1. monoclinic ZrS3 (No. 11), -2% (001) biaxial strain: MACE-MPA-0+D3(BJ) (machine-learned potential) volume per atom 20.1 Å³ per atom
2. Ge: PBE empirical-model Hv 6.650 GPa, longitudinal sound velocity v_l (polycrystalline) 4.858 km/s, transverse acoustic velocity v_T in polycrystalline form 2.958 km/s, elastic Debye temperature θ_D 337.4 K [experimental value: microindentation hardness 7.644 GPa, longitudinal speed of sound 5400 m/s, transverse speed of sound 3.18 km/s (298 K, quasi-isotropic), Debye temperature 374 K (compiled low-temperature limit)]